{"compound": "4H-stannic sulfide", "space_group": "P6₃mc, hexagonal", "system": "neutral missing sulfur atom (v_S) (site 2 of 2), calculated in a cell of 24 atoms", "method": "r2SCAN", "theoretical widest gap near the Fermi level [eV]": 0.756, "theoretical gap between filled and empty levels [eV]": 0.756, "observed": "undoped SnS2 (4-layer polytype, P63mc): band gap 2.22 eV (optical absorption)"}
{"compound": "monoclinic Sc₂YAlO₆", "space_group": "Cm, monoclinic", "system": "neutral aluminum on the scandium site (Al_Sc) (site 2 of 2), calculated in a cell of 30 atoms", "method": "LDA", "theoretical widest gap near the Fermi level [eV]": 3.791, "theoretical gap between filled and empty levels [eV]": 3.791}
{"compound": "rhombohedral Sc₃AlN₄", "space_group": "R-3m, rhombohedral", "method": "HSE06", "theoretical widest gap near the Fermi level [eV]": 1.231, "theoretical gap between filled and empty levels [eV]": 1.231}
{"compound": "monoclinic Cd₉TeSe₈", "space_group": "Cm, monoclinic", "system": "intermediate pair", "method": "HSE06", "theoretical widest gap near the Fermi level [eV]": 1.579, "theoretical gap between filled and empty levels [eV]": 1.579}
{"compound": "Na2MnCl4", "space_group": "Pbam", "method": "AM05", "theoretical widest gap near the Fermi level [eV]": 1.838, "theoretical gap between filled and empty levels [eV]": 1.838}
{"compound": "rhombohedral copper chromium disulfide", "space_group": "R3m, rhombohedral", "method": "HSE06", "theoretical widest gap near the Fermi level [eV]": 1.451, "theoretical gap between filled and empty levels [eV]": 1.451, "largest spin moment on one atom [μB]": 3.119, "observed": "ordered moment 2.37 μB (for Cr, by neutron diffraction); CuCrS2 (R3m): band gap 0.83 eV (nanostructure, UV-vis-NIR absorption)"}
{"compound": "InGa2N3", "space_group": "Cm", "method": "HSE06@PBE", "theoretical widest gap near the Fermi level [eV]": 1.786, "theoretical gap between filled and empty levels [eV]": 1.786}
{"compound": "TiO2", "space_group": "P3121", "system": "N substituting for O, 1 in 18", "method": "PBE0", "remark": "doubtful", "theoretical widest gap near the Fermi level [eV]": 2.948, "observed": "undoped TiO2 (phase not stated): band gap 3.0 eV (298 K)"}
{"compound": "rhombohedral Mg₄TeSe₃", "space_group": "R3m, rhombohedral", "system": "neutral missing selenium atom (v_Se) (site 2 of 3), -3% biaxial strain in the (0001) plane of the ordered structure, 32-atom supercell", "method": "r2SCAN", "theoretical widest gap near the Fermi level [eV]": 1.646, "theoretical gap between filled and empty levels [eV]": 1.646}
{"compound": "cubic CsRbTeBr₆", "space_group": "F-43m, cubic", "system": "neutral missing tellurium atom (v_Te), calculated in a cell of 36 atoms", "method": "PBE+D3", "theoretical widest gap near the Fermi level [eV]": 0.988, "theoretical gap between filled and empty levels [eV]": 0.706}
{"compound": "trigonal WMoS₄", "space_group": "P-3m1, trigonal", "system": "neutral tungsten on the molybdenum site (W_Mo), calculated in a cell of 48 atoms", "method": "r2SCAN", "theoretical widest gap near the Fermi level [eV]": 0.897, "theoretical gap between filled and empty levels [eV]": 0.897, "observed": "undoped WMoS4 (alloy, P63/mmc): band gap 1.4 eV (photoluminescence at ambient conditions)"}
{"compound": "Hf3ZrO8", "space_group": "P-4m2", "system": "neutral Zr-on-Hf antisite (site 1 of 2), 48-atom cell", "method": "LDA", "theoretical widest gap near the Fermi level [eV]": 4.194, "theoretical gap between filled and empty levels [eV]": 4.194}
{"compound": "Mo2SSe3", "space_group": "P3m1", "system": "As substituting for Se (site 2 of 3), 1 in 12", "method": "LDA", "theoretical widest gap near the Fermi level [eV]": 0.296, "theoretical gap between filled and empty levels [eV]": 0.000}
{"compound": "alumotantite (aluminum orthotantalate)", "system": "neutral tantalum on the aluminum site (Ta_Al), calculated in a cell of 48 atoms", "method": "HSE06@PBE", "theoretical widest gap near the Fermi level [eV]": 3.808, "theoretical gap between filled and empty levels [eV]": 0.923}
{"compound": "orthorhombic SnGe₃O₈", "space_group": "Cmmm, orthorhombic", "method": "PBEsol", "theoretical widest gap near the Fermi level [eV]": 1.133, "theoretical gap between filled and empty levels [eV]": 1.133}
{"compound": "monoclinic MgZn₃O₄", "space_group": "Cm, monoclinic", "system": "neutral missing zinc atom (v_Zn) (site 1 of 3), (11-20)-oriented, in-plane biaxial strain of -2.4%, supercell size 32 atoms", "method": "LDA", "remark": "doubtful: the moment doesn't fit the electron count, so bands are partly filled on this k-mesh", "theoretical widest gap near the Fermi level [eV]": 1.511, "theoretical gap between filled and empty levels [eV]": 0.000, "observed": "Mg0.25Zn0.75O (alloy, wurtzite, P63mc): band gap 3.8 eV (film, 300 K, optical absorption)"}
{"compound": "Bi₄Sb₂Te₉", "system": "ultrathin sheet", "method": "HSE06@PBE", "theoretical widest gap near the Fermi level [eV]": 1.212, "theoretical gap between filled and empty levels [eV]": 1.212}
{"compound": "orthorhombic Sn₃SiO₈", "space_group": "Cmmm, orthorhombic", "system": "substitutional nitrogen impurity at the oxygen site (N_O) (next to 1 Si and 2 Sn), 1 of 16 replaced", "method": "PBE0@PBE", "theoretical widest gap near the Fermi level [eV]": 3.395, "theoretical gap between filled and empty levels [eV]": 3.395, "net spin moment of the cell [μB]": 1, "largest spin moment on one atom [μB]": 0.306}
{"compound": "monoclinic BST 50/50", "space_group": "Pm, monoclinic", "system": "neutral oxygen self-interstitial (Oᵢ), calculated in a cell of 30 atoms", "method": "HSE06", "theoretical widest gap near the Fermi level [eV]": 3.435, "theoretical gap between filled and empty levels [eV]": 3.435, "observed": "BaSrTi2O6 (alloy, Pm-3m): band gap 3.46 eV (film, optical absorption edge)"}
{"compound": "orthorhombic diantimony pentoxide", "space_group": "Cmcm, orthorhombic", "method": "HSE06@PBE", "theoretical widest gap near the Fermi level [eV]": 1.825, "theoretical gap between filled and empty levels [eV]": 1.825, "observed": "Sb2O5 (phase not stated): band gap 3.0 eV (anodic passive film on the metal)"}
{"compound": "trigonal MgZn₅O₆", "space_group": "P3m1, trigonal", "system": "neutral missing oxygen atom (v_O) (site 3 of 6), calculated in a cell of 36 atoms", "method": "revPBE", "theoretical widest gap near the Fermi level [eV]": 0.670, "theoretical gap between filled and empty levels [eV]": 0.670}
{"compound": "Sr2HfO4", "space_group": "P42/ncm", "system": "neutral O vacancy (site 3 of 3), 28-atom cell", "method": "HSE06@PBE", "theoretical widest gap near the Fermi level [eV]": 2.870, "theoretical gap between filled and empty levels [eV]": 1.642}
{"compound": "hexagonal caesium magnesium chloride", "space_group": "P6₃/mmc, hexagonal", "method": "r2SCAN", "theoretical widest gap near the Fermi level [eV]": 6.110, "theoretical gap between filled and empty levels [eV]": 6.110, "observed": "band gap 8.5 eV"}
{"compound": "wurtzite InP", "space_group": "P63mc", "system": "neutral In vacancy, 36-atom cell", "method": "HSEsol", "theoretical widest gap near the Fermi level [eV]": 0.588, "net spin moment of the cell [μB]": 3, "largest spin moment on one atom [μB]": 0.263, "observed": "InP (P63mc): band gap 1.42 eV (nanostructure, 300 K, photoluminescence)"}